[HSE12s] tetragonal Ca₅Mg₄Y in P4/mmm, (101) surface, film 15.2 angstroms in thickness: theoretical E_gap = 0.00 eV
[SevenNet-l3i5 (machine-learned potential)] IrPTe in P21/c, (001) surface, 12.1 Å film: E_surf = 0.63 J m⁻²
[GAM] tetragonal CoSn₂ in I4/mcm, (100) surface, film 9.4 angstroms in thickness: work function Φ = 4.09 eV
[r2SCAN] tetragonal BaVNiP₂ in I-4m2, (100) surface, film 7.7 angstroms in thickness: total magnetic moment per atom = 0.25 μ_B/atom
[HSE06+D3] monoclinic InSe₂ in C2/m, sheet, 3-layer slab: theoretical lowest direct bandgap = 1.471 eV
[HSE06] triclinic Ca₄GeTe₃Se₂ in P1: average volume per atom = 29.6 A^3/atom
[HSE06] monoclinic NiAgSe₃ in C2/m, (010) surface, film 17.3 angstroms in thickness: work function Φ = 5.17 eV
[AM05] Sc4Ni4GaSi3 in P2/m: density of states within about 0.4 eV of the Fermi energy = 0.734 states/eV per atom
[r2SCAN] CaCu2Zn3 in P6/mmm, neutral Zn-on-Cu antisite, 36-atom cell: avg. 1NN radial relaxation around the defect (+ outward, − inward) = 0.036 angstrom, maximum host-atom displacement Δr_max = 0.043 angstrom
[PBEsol] monoclinic Sn₄GeSi₉ in Cm, point defect Oᵢ×, 42-site supercell (remark: doubtful: a reported test of magnetic order or of stability may not show what is said of it): density of states within about 0.4 eV of the Fermi energy = 0.139 states/eV per atom
[PET-OMat-S (machine-learned potential)] orthorhombic FeCuSb₂Te₂ in Pmc2₁ (remark: not the ground state): compression modulus = 44 GPa
[HSE06] tetragonal Cu₂Te₂O₅Cl₂ in P-4 (remark: not the ground state; doubtful): theoretical width of the largest electronic gap close to EF = 3.059 eV
[r2SCAN] monoclinic GaAl₇N₇As in Pm, point defect V_Al× (site 1 of 7), 32-atom simulation cell, with respect to the elemental phases: E_f = 7.03 eV
[rev-vdW-DF2] triclinic Ba₅Bi₂P in P-1: density of states within about 0.4 eV of the Fermi energy = 0.587 states/eV per atom
[OFR2] orthorhombic MnFeB₂ in Pmc2₁: total magnetic moment per atom = 0.81 μ_B/atom; vs lab value: MnFeB2 (alloy, Pnma): saturation moment per atom = 0.6816 μB (magnetometry)
[r2SCAN+rVV10] LaIr2 in Fd-3m: density of states within about 0.4 eV of the Fermi energy = 0.656 states/eV per atom
[PET-MAD-S 1.6 (machine-learned potential)] tetragonal Sn₃PbSSe₂Te in I4/mmm: max. Γ phonon freq. (computed cell) = 191.5 cm⁻¹
[r2SCAN] tetragonal Sc₂FeAl₄Si₂ in I4/mmm: lattice parameter a = 3.985 angstrom, lattice constant c = 18.75 angstrom
[r2SCAN] Hf6Co4SiGe5 in Cm: mass density = 11.25 g/cm³, average nearest-neighbour interatomic distance = 2.469 angstrom, lattice parameter a = 9.869 angstrom, cell length b = 3.881 angstrom, lattice constant c = 13.09 angstrom, β angle of the conventional unit cell = 91.47 degrees
[r2SCAN] HfMoSn2Se8, Bi substituting for Sn in a sheet, 1 in 6 (remark: doubtful: a reported test of magnetic order or of stability may not show what is said of it): substitution energy = 0.00 eV
[HSE12s] rhombohedral Sb in R-3m, point defect Au_Sb, 1.85% Au-doped: density of states within about 0.4 eV of the Fermi energy = 0.193 states/eV per atom
[HSE06] tetragonal ScMnSi in P4/nmm, (001) surface, film 13.3 angstroms in thickness: theoretical E_gap = 0.00 eV
[PBEsol+D3] orthorhombic InGa₂Al₄P₇ in Imm2, point defect Ga_P× (site 2 of 7), 28-site supercell (remark: doubtful: the moment doesn't fit the electron count, so bands are partly filled on this k-mesh): total spin magnetic moment of the cell = 0.900 μ_B, largest local magnetic moment (spin contribution) = 0.124 μ_B
[PBEsol] monoclinic FeNb₂S₆ in C2/m, sheet, 2-layer slab: density of states within about 0.2 eV of the Fermi energy = 0.300 states/eV per atom, spin polarization near the Fermi level = -49.19 %, largest local magnetic moment (spin contribution) = 2.387 μ_B
[HSE06] YIn3Te4 in R-3m, neutral In interstitial, 32-atom cell, from the pure elements (remark: doubtful: it includes the strain energy of another functional's geometry): E_f = 1.04 eV
[LDA] Mg6SiCTe2 in Fm-3m: birefringence (ne − no) = 0.000
[PET-MAD-S 1.6 (machine-learned potential)] tetragonal TiNbGa₆ in P4/mmm, point defect Si_Ga (next to 8 Ga and 4 Nb), substitution level 1/24: substitution energy = 0.01 eV
[r2SCAN] tetragonal In₂GaAlN₄ in P-42m: lattice parameter a = 4.688 angstrom, lattice constant c = 4.758 angstrom
[r2SCAN+SOC] CaPb2Te3 in P-3m1, (10-10) surface, 11.8 Å film: ionization potential (IP) = 4.96 eV
[HISS] orthorhombic ScAgSnS₃ in Cmcm, (010) surface, film 20.5 angstroms in thickness: E_vac − E_CBM = 4.02 eV
[PBEsol] trigonal Nb₃MoCu₂Al₆ in P3m1: E_form = -0.37 eV per atom
[WC] LiSbF6 in R-3: theoretical width of the largest electronic gap close to EF = 4.287 eV, theoretical highest occupied to lowest unoccupied eigenvalue gap = 4.287 eV